DFT results

According to r2SCAN, rhombohedral Sc₃VRu₄ in R3̄m (+0.75% (0001) biaxial strain) has a V/N of 16 Å³/atom.

At the MACE-MPA-0 (machine-learned potential) level, spinel ZnTi₂O₄ shows a V/N of 11 Å³/atom.

At the PBEsol level, 33R-SiC shows a V/N of 10 Å³/atom. In the lab, SiC (P3m1) shows a volume of 10.35 Å³/atom (diffraction).

At the HSE06 level, monoclinic Cu₄Cd₂SnSiS₂Se₆ in Cm (uniaxially strained by +3% along [001]) shows a V/N of 23 Å³/atom.

At the PBEsol level, magnetite (Fe₃O₄) in Fd3̄m (uniaxially strained by -1% along [110]) shows a V/N of 10 Å³/atom. As measured, unstrained Fe3O4 (Fd-3m) has a volume of 10.53 Å³/atom (8 K, diffraction).

According to MACE-MPA-0 (machine-learned potential), tetragonal NbFeIr₂ in P4/mmm has a V/N of 14 Å³/atom.

According to r2SCAN, TiRh3 in Pm-3m (+1.2% biaxial strain in the (110) plane) has a V/N of 14 Å³/atom. In the lab, unstrained TiRh3 (Pm-3m) shows a volume of 13.96 Å³/atom (diffraction).

According to PBEsol, orthorhombic Cs₄Au₂BiP in Amm2 has a V/N of 38 Å³/atom.

At the PBEsol level, Mn2GeSe4 in I-42m (-1.6% uniaxial strain along [001]) shows a V/N of 24 Å³/atom. As measured, unstrained Mn2GeSe4 (Pnma) has a volume of 23.35 Å³/atom (diffraction).

At the r2SCAN level, tetragonal Sc₅Mn₄Pd in P4/mmm shows a V/N of 19 Å³/atom.

According to vdW-DF, rhombohedral ScCuTe₂ in R3̄m has a V/N of 26 Å³/atom.

According to BEEF-vdW, tetragonal LaZr₂Pd₂ in I4/mmm has a V/N of 24 Å³/atom.

At the PBEsol level, rhombohedral Pb₄ZnSeTe₄ in R3m shows a V/N of 39 Å³/atom.

According to PET-OMat-S (machine-learned potential), ZrAuGa in P63/mmc has a V/N of 18 Å³/atom.

According to r2SCAN, monoclinic Mn₂Pd₃Ni in C2/m (uniaxially strained by -0.8% along [010]) has a V/N of 14 Å³/atom.

At the HSE06 level, trigonal Mo₃Co₂NiSi₃ in P3m1 (uniaxially strained by +1% along [11̄00]) shows a V/N of 14 Å³/atom.

According to PBEsol, orthorhombic BaCaTi₂O₆ in Amm2 (+3% (010) biaxial strain) has a V/N of 13 Å³/atom.

According to EAM (force field), rhombohedral W₄Mo₃ in R3̄m (+1.2% (0001) biaxial strain) has a V/N of 16 Å³/atom.

At the HSE06+D3(BJ) level, C4H20B4F2N2O6 in P-1 (at 3 GPa) shows a V/N of 7 Å³/atom.

At the MACE-MPA-0 (machine-learned potential) level, orthorhombic IrPdSi₂ in Pmc2₁ shows a V/N of 15 Å³/atom.

At the PBEsol level, hexagonal Sc₃Sn₃Si₂ in P6̄2m shows a V/N of 20 Å³/atom.

At the r2SCAN level, guanajuatite (Bi₂Se₃) (+1.5% (001) biaxial strain) shows a V/N of 30 Å³/atom. Measurements on unstrained Bi2Se3 (Pnma) find a volume of 28.11 Å³/atom (diffraction).

At the r2SCAN level, InGa3PAs3 in Pmm2 shows a V/N of 23 Å³/atom.

According to PBEsol+D3(BJ), orthorhombic Zn₂AlNO₂ in Cmc2₁ has a V/N of 11 Å³/atom.

According to PET-OMat-S (machine-learned potential), anti-La2O3-type Mg₃N₂ has a V/N of 12 Å³/atom.

At the PBEsol level, LaRh2Si2 in I4/mmm shows a V/N of 17 Å³/atom.

At the r2SCAN level, fluorite-type PtAl₂ shows a V/N of 17 Å³/atom. When it is measured, the volume is 17.20 Å³/atom (diffraction).

According to SevenNet-0 (machine-learned potential), cubic Ti₃NbAl₁₂ in Im3̄m has a V/N of 16 Å³/atom.

According to SevenNet-l3i5 (machine-learned potential), monoclinic Mg₃Zn₄Te₇ in Cm has a V/N of 32 Å³/atom.

At the PET-OMat-S (machine-learned potential) level, orthorhombic Ta₂AsP in Imm2 (Imm2 ordered phase, 50% dissimilar pairs) shows a V/N of 17 Å³/atom.

At the r²SCAN+rVV10 level, TiRh2Al5 in P2/m shows a V/N of 15 Å³/atom.

At the GFN1-xTB (tight binding) level, monoclinic W₃Se₃S₂Te in Cm (remark: doubtful: it relaxed to a cell whose proportions differ from the given one's by over 8%) shows a V/N of 18 Å³/atom.